First-principles data

Hf3ZrO8 (P-4m2), -1.2% biaxial strain in the (001) plane by GW (G0W0@PBE) → computed direct gap Eg,dir 6.107 eV
GeSi3O8 (C2/m), -0.5% biaxial strain in the (100) plane by rigid-ion Morse (force field) → E(ε) − E(0) 0.815 meV/atom, mean in-plane stress (negative in compression) -3.046 GPa
B1 magnesium selenide, uniaxial strain ∥ [110]: +0.75% by HSE06@PBE → computed direct gap Eg,dir 3.288 eV [measured: unstrained MgSe (zincblende, F-43m): band gap = 4.0 eV]
ordered Sn0.75Si0.25 (P-4m2, no. 115), uniaxial strain ∥ [110]: +0.8% by GFN1-xTB (tight binding) → mean atomic volume 30.7 Å^3/atom
TiSSe (P6_3mc, no. 186) by DFT-LDA → mean atomic volume 19.2 Å^3/atom
RhCu2 (I4/mmm) by DFT (PBE) → formation energy 0.07 eV per atom
antimony(III) sulfide, ultrathin sheet by PBEsol+D3 (remark: without LO-TO splitting) → highest Γ-point phonon frequency 296 1/cm
La2TiScO6 (P4/mmm, no. 123) by revPBE (remark: doubtful: it includes the strain energy of another functional's geometry) → formation energy -3.18 eV per atom
Ru2NiAl3 (Cmmm, no. 65), biaxially strained by +1.5% in the (001) plane by DFT (PBEsol) → longest Ru–X distance (X = first-shell neighbor) 3.049 Å, out-of-plane strain ε⊥ for the (001) orientation -1.062 %
Y3Fe6Si2 (Im-3m, no. 229) by DFT (PBE) → mean atomic volume 15.6 Å^3/atom
HfVO4 (P-42_1m, no. 113), biaxially strained by +2% in the (001) plane by r2SCAN meta-GGA → net magnetization 0.17 μ_B/atom
AlN (Fm-3m), +1.6% biaxial strain in the (111) plane by PET-MAD-S 1.6 (machine-learned potential) → lowest zone-center optical phonon frequency (negative if imaginary) 402.0 1/cm
Mn3ZnSSe3 (Pm, no. 6) by AM05 (remark: doubtful: it includes the strain energy of another functional's geometry) → formation energy -0.32 eV per atom
SrSc2HfO6 (Imm2, no. 44), at a pressure of 4 GPa by DFT (PBEsol) → mean atomic volume 12.2 Å^3/atom
hexagonal tantalum diboride by DFT-LDA → lowest zone-center optical phonon frequency (negative if imaginary) 417.2 1/cm
double perovskite Cs2AgAsCl6, uniaxial strain ∥ [001]: -1.2% by DFT (PBEsol) → computed band gap Eg 0.97 eV
L10 NiPt (P4/mmm) by DFT-LDA → D(E) averaged from about 0.2 eV below to about 0.2 eV above EF 1.732 states/eV per atom, Fermi-surface average of vF 2.961 10⁵ m/s, spin polarisation near the Fermi level -39.51 %, largest atomic spin magnetic moment 0.639 Bohr magnetons [measured: Ni0.5Pt0.5 (alloy, Fm-3m): ordered moment = 0.28 μB (for Ni, magnetic diffuse neutron scattering)]
In2GaAlO6 (P-6m2) by MACE-MPA-0 (machine-learned potential) → mean atomic volume 11.6 Å^3/atom
ordered Ge0.5Sn0.5O2 (Cmmm, no. 65) by PW91 → hole effective mass mh* harmonically averaged over directions 1.412 m₀, Hill shear modulus 100.8 GPa, E_Hill 258.5 GPa, Poisson's ratio (Voigt–Reuss–Hill average) 0.282, longitudinal wave speed cL in a polycrystal 7.256 km/s, aggregate shear-wave velocity VS 3.998 km/s
Sc2Co12P7 (P-6) by DFT (PBE) → formation energy -0.82 eV per atom
InGaZnO4 (R3m), +2% biaxial strain in the (0001) plane, other dimensions held by DFT (PBE) → effective mass of electrons 0.16 m₀ [measured: unstrained InGaZnO4 (amorphous): electron mass = 0.34 m_e]
ordered Sn0.125Ge0.625Si0.25 (P3m1, no. 156), 40% unlike-species pairs, P3m1 ordering by r2SCAN meta-GGA → a 4.031 Å, lattice parameter c 13.31 Å, theoretical density 4.770 g/cm³, ⟨dNN⟩ 2.444 Å
Mn3AlC (Pm-3m, no. 221) by RPBE → net magnetization 0.83 μ_B/atom [measured: saturation moment per atom = 0.726 μB (powder, 77 K, Faraday balance)]
SnBr4 (P21/c), at 2 GPa by rev-vdW-DF2 → mean atomic volume 30.9 Å^3/atom [measured: SnBr4 (P21/c) at ambient pressure: volume = 38.96 Å³/atom (diffraction)]
YScTa2O8 (C2, no. 5), fixed YLuTa2O8 cell by r2SCAN+rVV10 → computed direct gap Eg,dir 4.332 eV
Pd3Fe (Pm-3m, no. 221), fixed Ni3Fe cell by BLYP → D(E) averaged from about 0.2 eV below to about 0.2 eV above EF 0.917 states/eV per atom, Fermi-surface average of vF 2.972 10⁵ m/s, spin polarisation near the Fermi level -53.18 %, largest atomic spin magnetic moment 2.978 Bohr magnetons [measured: unstrained Pd3Fe (AuCu3 type, Pm-3m): ordered moment = 2.73 μB (for Fe, literature value, atomic order possibly incomplete)]
ordered Ga0.25In0.75P0.25Sb0.5As0.25 (Pm, no. 6) by PET-OMat-S (machine-learned potential) → mean atomic volume 30.5 Å^3/atom
HfZrO4 (P-4m2), +1.6% biaxial strain in the (001) plane, other dimensions held by SevenNet-0+D3(BJ) (machine-learned potential) → E(ε) − E(0) 9.982 meV/atom, mean in-plane stress (negative in compression) 8.706 GPa
smithsonite (zinc(II) carbonate) by r2SCAN meta-GGA → computed band gap Eg 4.41 eV
TaMoSe2Te2 (P-6m2), +3.6% biaxial strain in the (0001) plane, other dimensions held by rev-vdW-DF2 (remark: doubtful) → E(ε) − E(0) 22.67 meV/atom
SiGe7 (P3m1) by GFN1-xTB (tight binding) → lowest zone-center optical phonon frequency (negative if imaginary) 41.86 1/cm
Sn3MoS2Se6 (P3m1, no. 156) by rev-vdW-DF2 → D(E) averaged from about 0.4 eV below to about 0.4 eV above EF 0.422 states/eV per atom